Calculations on the neutral Li interstitial in S₂Se₂TaW (space group P-6m2, no. 187) (supercell of 24 atoms) with LDA yield a near-Fermi-level density of states (DOS, window half-width ≈ 0.4 eV) of 0.329 states/eV per atom. Calculations on RbK2TaO8 (space group I-4) with GGA-PBEsol yield an average electron effective mass of 1.47 m₀. Calculations on AgAu₁₁In₂Sn₂ (space group I4/mmm, no. 139) with LDA (remark: doubtful: it includes the strain energy of another functional's geometry) yield an E_mix (ref. Ag₆InSn and Au₆InSn, both P4/mmm) of -9.143 meV/atom. With GGA-PBEsol, we obtain for the (100) surface of PdSe2 (space group Pa-3) (12.4 Å film) a specific surface energy of 0.4 J m-2. With LDA, we obtain for zinc-blende BN a cell volume per atom of 6 Å³/atom. In experiments on it, the volume is 5.91 Å³/atom (diffraction). Calculations on C₂MoSi (space group P6₃mc, no. 186) with PET-MAD-S 1.6 (machine-learned potential) yield a shear modulus (VRH average) of 101.4 GPa, an aggregate Young's modulus Y (VRH) of 262.4 GPa, a second-order elastic constant C11 of 365.9 GPa, a second-order elastic constant C12 of 132.4 GPa, a second-order elastic constant C13 of 122.1 GPa and a second-order elastic constant C33 of 434.6 GPa. With GGA-PBE, we obtain for a neutral Al-site vacancy (5-fold site) in AlGaGeO₅ (space group Pc, no. 7) (32-atom supercell, referenced to the pure elements) an energy of formation of 12.4 eV. Calculations on neutral Mo on the W site in ordered W₀.₅Mo₀.₅S₁.₅Se₀.₅ (space group P3m1, no. 156) (supercell of 24 atoms) with GFN1-xTB (tight binding) (remark: doubtful: it relaxed to a cell whose proportions differ from the given one's by over 8%) yield a calculated largest gap near E_F of 0.789 eV and a calculated energy separation between the highest filled and lowest empty states of 0.789 eV. Calculations on a (001)-oriented cubic OSZr surface (film 5.7 angstroms in thickness) with HSE06@PBE yield a calculated energy gap of 3.5 eV. Calculations on a C dopant on a N site (next to 4 Si) in ordered Ge₀.₅Si₂.₅N₄ (space group R-3m, no. 166) (1 of 16 replaced) with r²SCAN yield a unit-cell parameter a of 5.523 angstrom, a cell length c of 13.72 angstrom, an average of the 4 shortest interatomic distances from the doping site of 1.931 angstrom and a ΔV_atom/V_atom of 1.164 %. Calculations on a (100)-oriented Si₂TaTi surface (space group Cmmm, no. 65) (film 10.5 angstroms in thickness) with GGA-PBE yield a workfunction of 4.1 eV. Calculations on an atomically thin sheet of InTe (space group R3m, no. 160) (1-layer slab) with PBE+D3(BJ) (remark: doubtful) yield an average electron effective mass of 0.15 m₀. With GGA-PBEsol, we obtain for the (010) surface of ZnGeN2 (space group P21/c) (12.7 Å film) a calculated minimum direct energy gap of 1.535 eV. When bulk ZnGeN2 (orthorhombic, Pna21) is measured, the band gap is 3.3 eV (direct). With PBE+D3(BJ), we obtain for neutral Mo on the W site in ordered W₀.₅Mo₀.₅STe (space group P3m1, no. 156) (24-atom supercell, referenced to the pure elements) an energy of formation of -0.4 eV. With GGA-PBE, we obtain for W3CrMo2N6 (space group R3) (remark: doubtful: it includes the strain energy of another functional's geometry) an E_mix (ref. WMoN₂ and WCrN₂, both R3) of 5.144 meV/atom. With GGA-PBEsol, we obtain for a neutral C-site vacancy (site 5 of 5) in Al₄C₅HfZr (space group R3m, no. 160) (supercell of 33 atoms) a near-Fermi-level density of states (DOS, window half-width ≈ 0.4 eV) of 0.084 states/eV per atom. With r²SCAN+D3(BJ), we obtain for SeTe₅ (space group C2, no. 5) a cell volume per atom of 33 Å³/atom. Calculations on the (110) surface of Heusler Co2MnGa (space group Fm-3m) (6.0 Å film) with GGA-PBEsol yield a net spin moment of 1.1 μ_B/atom. With GGA-PBE, we obtain for CdPbSSe (space group R3m, no. 160) (remark: without LO-TO splitting) a highest-frequency Γ mode without LO–TO splitting of 192 cm⁻¹. With LDA, we obtain for a (110)-oriented Au₄Ti surface (space group I4/m, no. 87) (film 13.7 angstroms in thickness) a near-Fermi-level density of states (DOS, window half-width ≈ 0.2 eV) of 0.555 states/eV per atom. With LDA, we obtain for the (11-20) surface of YAlO3 (space group R-3c) (7.9 Å film) (remark: doubtful: it includes the strain energy of another functional's geometry) a specific surface energy of 1.7 J m-2. Calculations on a (001)-oriented Fe₂Mn surface (space group Fmmm, no. 69) (film 5.9 angstroms in thickness) with GGA-PBE (remark: doubtful: it includes the strain energy of another functional's geometry) yield a specific surface energy of 2.9 J m-2. Calculations on a Zn dopant on an Al site (site 1 of 3) in ordered Ga₀.₅Al₁.₅O₃ (space group R3, no. 146) (1 of 12 replaced) with GGA-PBE yield a calculated largest gap near E_F of 4.332 eV and a calculated energy separation between the highest filled and lowest empty states of 0.000 eV. When Ga0.5Al1.5O3 (alloy, R-3c) is measured, the band gap is 7.88 eV (film, XPS energy-loss onset). With rev-vdW-DF2, we obtain for Cl₄Cr₃InO₄ (space group Fmm2, no. 42) an enthalpy of formation of -1.6 eV atom⁻¹. Calculations on neutral As on the Bi site in AsBiGaIn (space group R3m, no. 160) (supercell of 28 atoms) with r²SCAN yield a calculated energy separation between the highest filled and lowest empty states of 0.000 eV. With PW91, we obtain for Mg substituting for Li in Na2LiF3 (space group P-3m1) (1 in 4) (remark: doubtful: it includes the strain energy of another functional's geometry) a substitution energy E_sub of 2.0 eV. With RPBE, we obtain for CGeSi₆ (space group R3, no. 146) a cell volume per atom of 16 Å³/atom. With GGA-PBEsol, we obtain for ordered CuIn₀.₅Ga₀.₅O₂ (space group P-3m1, no. 164) (remark: doubtful) a direction-averaged hole mass m_h (harmonic mean) of 2.918 m₀. Calculations on PdS₆Ta₂ (space group C2/m, no. 12) with GGA-PBE (remark: doubtful: it includes the strain energy of another functional's geometry) yield an enthalpy of formation of -0.9 eV atom⁻¹. Calculations on a Ga dopant on a Ge site in ordered MgGe₀.₅Si₀.₅O₃ (space group R3, no. 146) (1 of 4 replaced) with GGA-PBE yield a cell spin magnetic moment of 1 Bohr magnetons and a largest on-site spin moment of 0.105 Bohr magnetons. Calculations on GeSb₂Sc₂Se₇ (space group P-3m1, no. 164) with rSCAN yield a calculated largest gap near E_F of 0.552 eV and a calculated energy separation between the highest filled and lowest empty states of 0.552 eV. With GGA-PBEsol, we obtain for the (100) surface of beta-Ga2O3 (space group C2/m) (11.9 Å film) a calculated minimum direct energy gap of 2.207 eV. In experiments on bulk Ga2O3 (β, C2/m), the smallest direct gap is 4.9 eV (ARPES).